{"formula": "Na2LiSb", "sg": "P63/mmc", "xc": "r2SCAN+rVV10", "gap slope with pressure [meV/GPa]": 120, "calculated gap slope with log volume [eV]": -2.95, "calculated least direct gap slope with log volume [eV]": -2.95, "hydrostatic bulk modulus [GPa]": 24.6}
{"formula": "LaNi2GaGe", "sg": "P4/nmm", "xc": "DFT (r2SCAN)", "shear modulus [GPa]": 35.6, "Young's modulus [GPa]": 96.8, "Poisson ratio": 0.36, "density [g/cm³]": 7.71, "hydrostatic bulk modulus [GPa]": 116, "universal anisotropy index": 1.1}
{"formula": "tetragonal Ti₇Pd intermetallic", "sg": "I4/mmm", "xc": "DFT (r2SCAN)", "electrons per atom (filled shells, Ti 3d)": 2.9, "band centre from the Fermi level (filled shells, Ti 3d) [eV]": -1.08, "electrons per atom (filled shells, Pd 4d)": 9.2, "band centre from the Fermi level (filled shells, Pd 4d) [eV]": -3.90}
{"formula": "tetragonal Fe₂NiRh intermetallic", "sg": "I4/mmm", "xc": "DFT (r2SCAN)", "formation energy [eV per atom]": -0.11}
{"formula": "AgTi3Te6", "sg": "R-3", "xc": "r2SCAN+rVV10", "largest spin moment within a sphere [μB]": 0.39}
{"formula": "Ca2RhCu3Ge4", "sg": "P-4m2", "xc": "DFT (r2SCAN)", "wavelength (dip in reflectance) [nm]": 430, "reflectance (dip in reflectance) [%]": 38}
{"formula": "tetragonal chromium titanium vanadium oxide (CrTiV₂O₁₀)", "sg": "P4̄m2", "xc": "r2SCAN+rVV10", "distance to the next valence band [eV]": 0.00}
{"formula": "rhombohedral bismuth gallium telluride (BiGaTe₂)", "sg": "R3̄m", "xc": "r2SCAN+rVV10", "formation energy [eV per atom]": -0.21}
{"formula": "hexagonal calcium gallium germanide (CaGaGe)", "sg": "P6₃/mmc", "xc": "DFT (r2SCAN)", "volume [Å³ per atom]": 22.1, "observed": "volume = 22.31 Å³/atom (diffraction)"}
{"formula": "monoclinic magnesium manganese sulfide (MgMn₂S₄)", "sg": "P2/m", "xc": "r2SCAN shifted to the HSE06 gap", "calculated onset above band gap [eV]": 0.33, "onset of direct absorption at 10 per μm [eV]": 1.65, "direct absorption at 589 nm [per μm]": 34, "efficiency of an ideal solar cell 0.5 μm thick by direct absorption [%]": 23.1}
{"formula": "Pd5PtCu6", "sg": "C2/m", "xc": "DFT (r2SCAN)", "states at Fermi level with spin-orbit coupling [per eV per atom]": 0.43}
{"formula": "trigonal cesium potassium mercury chloride (Cs₃KHg₂Cl₈)", "sg": "P3̄m1", "xc": "hybrid DFT (HSE06)", "calculated band gap [eV]": 4.47}
{"formula": "orthorhombic lanthanum aluminum silicide (La₆AlSi₂)", "sg": "Immm", "xc": "DFT (r2SCAN)", "remark": "metallic, and in good metals electrons carry most of the heat", "bulk over shear modulus": 1.79, "longitudinal sound speed [km/s]": 3.63, "transverse sound speed [km/s]": 2.05, "mean sound speed [km/s]": 2.28, "Debye temperature [K]": 217, "minimum lattice thermal conductivity [W/(m K)]": 0.44}
{"formula": "monoclinic lanthanum scandium zirconium arsenide (La₂ScZrAs₄)", "sg": "P2/m", "xc": "DFT (r2SCAN)", "volume [Å³ per atom]": 24.6}
{"formula": "ScNiRhGe3", "sg": "I4/mmm", "xc": "DFT (r2SCAN)", "permittivity at 633 nm (ε1)": 0.40, "permittivity at 633 nm (ε2)": 21}
{"formula": "tetragonal Hf₄ON", "sg": "I4₁md", "xc": "DFT (r2SCAN)", "states at the Fermi level per eV per atom of its element (Hf 5d)": 0.46, "states at the Fermi level per eV per atom of its element (O 2p)": 0.095, "states at the Fermi level per eV per atom of its element (N 2p)": 0.12}
{"formula": "tetragonal magnesium iridium silicide (MgIr₂Si)", "sg": "P4/mmm", "xc": "DFT (r2SCAN)", "resistivity times mean free path along worst axis [×10⁻¹⁶ Ω m²]": 14.9}
{"formula": "monoclinic neodymium magnesium ruthenium oxide (Nd₂MgRuO₆)", "sg": "P2₁/c", "xc": "DFT (r2SCAN)", "shear modulus [GPa]": 54.2, "Young's modulus [GPa]": 147, "Poisson ratio": 0.35, "density [g/cm³]": 7.01, "hydrostatic bulk modulus [GPa]": 165, "universal anisotropy index": 1.9}
{"formula": "CaNiPdO4", "sg": "Imma", "xc": "hybrid DFT (HSE06)", "sizes of the largest moments within atomic spheres (Ni) [μB]": 1.71}
{"formula": "tetragonal manganese tin ruthenium oxide (MnSnRuO₆)", "sg": "P4₂nm", "xc": "r2SCAN+U", "site moments (Mn) [μB]": 2.75, "site moments (Ru) [μB]": -1.17}
{"formula": "tetragonal LaAu₄ intermetallic", "sg": "I4/mmm", "xc": "DFT (r2SCAN)", "states at Fermi level with spin-orbit coupling [per eV per atom]": 0.33}
{"formula": "rhombohedral francium potassium gold antimonide (FrK₂Au₃Sb₂)", "sg": "R3̄m", "xc": "hybrid DFT (HSE06)", "calculated band gap [eV]": 1.31}
{"formula": "Pd2VAl", "sg": "P4/mmm", "xc": "DFT (r2SCAN)", "absorption of a small sphere in water (400 to 700 nm) [μm²/μm³]": 15, "absorption of a small sphere in water (700 to 1350 nm) [μm²/μm³]": 5.0}
{"formula": "orthorhombic lithium thallium cobalt fluoride (LiTl₂CoF₆)", "sg": "Immm", "xc": "r2SCAN+U", "electrons per atom (filled shells, F 2p)": 5.7, "band centre from the valence band top (filled shells, F 2p) [eV]": -3.32}
{"formula": "orthorhombic C₂HCuN₄O₂", "sg": "P2₁2₁2₁", "xc": "hybrid DFT (HSE06)", "calculated band gap [eV]": 1.92}
{"formula": "ScHf2P2", "sg": "P4/mbm", "xc": "DFT (r2SCAN)", "electrons per atom (filled shells, Sc 3d)": 2.0, "band centre from the Fermi level (filled shells, Sc 3d) [eV]": -1.79, "electrons per atom (filled shells, Hf 5d)": 3.2, "band centre from the Fermi level (filled shells, Hf 5d) [eV]": -2.72, "electrons per atom (filled shells, P 3p)": 3.7, "band centre from the Fermi level (filled shells, P 3p) [eV]": -4.22}
{"formula": "orthorhombic PtAu₃Zn₈ intermetallic", "sg": "Fmmm", "xc": "DFT (r2SCAN)", "remark": "metallic, and in good metals electrons carry most of the heat", "bulk over shear modulus": 5.81, "longitudinal sound speed [km/s]": 2.92, "transverse sound speed [km/s]": 1.09, "mean sound speed [km/s]": 1.24, "Debye temperature [K]": 143, "minimum lattice thermal conductivity [W/(m K)]": 0.43}
{"formula": "tetragonal Li₇AsN₄", "sg": "P4₂/nmc", "xc": "hybrid DFT (HSE06)", "calculated least direct gap [eV]": 4.10, "calculated band gap with spin-orbit coupling [eV]": 4.10}
{"formula": "monoclinic Nb₃O₇F", "sg": "Cm", "xc": "DFT (r2SCAN)", "bulk modulus [GPa]": 178}
{"formula": "cubic barium gallium iridium oxide (Ba₂GaIrO₆)", "sg": "Fm3̄m", "xc": "hybrid DFT (HSE06)", "calculated band gap [eV]": 1.07}
{"formula": "triclinic MgCoGe₂O₆", "sg": "P1̄", "xc": "r2SCAN+U shifted to the HSE06 gap", "refractive index at long wavelengths": 1.84, "electronic permittivity": 3.40, "refractive index at 589 nm": 1.88, "birefringence at long wavelengths": 0.029, "birefringence at 589 nm": 0.030, "Abbe number": 36}
{"formula": "tetragonal La₃ZrIn₁₂ intermetallic", "sg": "P4/mmm", "xc": "DFT (r2SCAN)", "unscreened plasma energy of free electrons [eV]": 4.54, "least unscreened plasma energy over polarisations [eV]": 4.12, "lowest plasmon [eV]": 12.03, "plasmonic quality −ε1/ε2 at 633 nm": 0.55, "sunlight absorbed by an opaque piece [%]": 31, "daylight through a 10 nm film [%]": 20}